Compound & Space group & System & Functional & Remark & Result & experimental value \\
\hline
GeSiO$_{4}$ & P-42$_{1}$m, #113 & -0.8% (001) biaxial strain & AM05 & - & theoretical smallest direct gap 3.267 eV & - \\
shcherbinaite (vanadium pentoxide) & - & strained +4.5% in shear between [001] and [010] & DD-RSH-CAM & - & theoretical smallest direct gap 4.593 eV & unstrained V2O5 (Pmmn): smallest direct gap = 2.3 eV (powder, diffuse reflectance) \\
CdN$_{3}$ & P2$_{1}$/c, #14 & under 8 GPa & rev-vdW-DF2 & - & theoretical smallest direct gap 0.615 eV & - \\
BaBiSe$_{2}$F & P4/nmm, #129 & - & GGA-PBEsol & - & theoretical smallest direct gap 0.603 eV & - \\
In$_{2}$PSb & Pmc2$_{1}$, #26 & - & HSE & - & theoretical smallest direct gap 0.480 eV & - \\
CdPb$_{4}$S$_{3}$Se$_{2}$ & I4/mmm, #139 & - & HISS+SOC & - & theoretical smallest direct gap 0.978 eV & - \\
C$_{4}$H$_{7}$I$_{2}$NS$_{2}$ & Cc, #9 & uniaxially strained by +0.8% along [010] & GGA-PBEsol & - & theoretical smallest direct gap 2.284 eV & - \\
Ca2Ni2O5 & P4/mmm & - & HSE & doubtful & theoretical smallest direct gap 0.962 eV & - \\
Ba$_{2}$ScTaO$_{6}$ & P4/mmm, #123 & uniaxially strained by -1% along [001] & PBE0 & - & theoretical smallest direct gap 3.231 eV & unstrained Ba2ScTaO6 (Fm-3m): band gap = 4.66 eV (powder, diffuse reflectance) \\
silicon monotelluride (SiTe) & Cmc2$_{1}$, #36 & +1.5% strain along [001], no Poisson relaxation & SCAN0 & - & theoretical smallest direct gap 1.923 eV & - \\
Pb$_{2}$SrCaSe$_{4}$ & P2/m, #10 & - & r²SCAN & - & theoretical smallest direct gap 1.825 eV & - \\
scandium(III) telluride (Sc$_{2}$Te$_{3}$) & Fddd, #70 & +0.5% (100) biaxial strain & r²SCAN & - & theoretical smallest direct gap 0.370 eV & - \\
Ga$_{2}$Al$_{2}$PAs$_{3}$ & P3m1, #156 & +2% strain along [0001], no Poisson relaxation & LC-ωPBE & - & theoretical smallest direct gap 6.684 eV; E(ε) − E(0) 4.800 meV per atom; uniaxial normal stress (compression negative) 3.835 GPa & - \\
W$_{2}$S$_{3}$Se & R3m, #160 & R3m-ordered, unlike-pair fraction 5% & r2SCAN+D3(BJ) & - & theoretical smallest direct gap 1.808 eV & - \\
lanthanum stannate (La$_{2}$Sn$_{2}$O$_{7}$) & Fd-3m, #227 & strained +1.5% in shear between [001] and [110] & r²SCAN & - & theoretical smallest direct gap 3.521 eV & unstrained La2Sn2O7 (pyrochlore, Fd-3m): band gap = 4.3 eV \\
In$_{2}$AlN$_{3}$ & P3m1, #156 & uniaxially strained by +1.5% along [0001] & WC & - & theoretical smallest direct gap 0.220 eV & - \\